Simulation summary

Formula & Symmetry & Case & measured & Functional & Remark & Result \\
\hline
NbV5 & Cmmm & - & - & GGA-PBEsol & - & lowest zone-centre optic mode frequency (negative when imaginary) 138.1 cm⁻¹ \\
KCoO$_{2}$ & P6$_{3}$/mmc, No. 194 & - & KCoO2 (P4/nmm): volume = 14.36 Å³/atom (diffraction) & PET-OMat-S (machine-learned potential) & - & volume per atom 11.4 Å3/atom \\
CdHg2ZnTe4 & R3m & on the lattice of PbHg2ZnTe4 & - & DFT-LDA & - & average DOS within approximately ±0.2 eV of the Fermi level 0.533 states/eV per atom \\
MoB$_{4}$ & Immm, No. 71 & - & - & HISS & - & volume per atom 8.3 Å3/atom \\
ZrPb & Cmcm, No. 63 & - & - & PET-OMat-S (machine-learned potential) & - & volume per atom 25.1 Å3/atom \\
H3PO4 & Cm & - & H3PO4 (P212121): volume = 8.47 Å³/atom (295 K, diffraction) & r2SCAN+D4 & - & volume per atom 8.7 Å3/atom \\
Cs$_{2}$NaScCl$_{6}$ double perovskite & - & biaxially strained by +1% in the (001) plane & - & GGA-PBEsol & doubtful & harmonic average of the effective mass of holes over crystal directions 1.712 m0 \\
ordered Mg$_{0.5}$Hg$_{0.5}$S & Cm, No. 8 & biaxially strained by -1% in the (001) plane & - & GGA-PBEsol & - & volume per atom 23.7 Å3/atom \\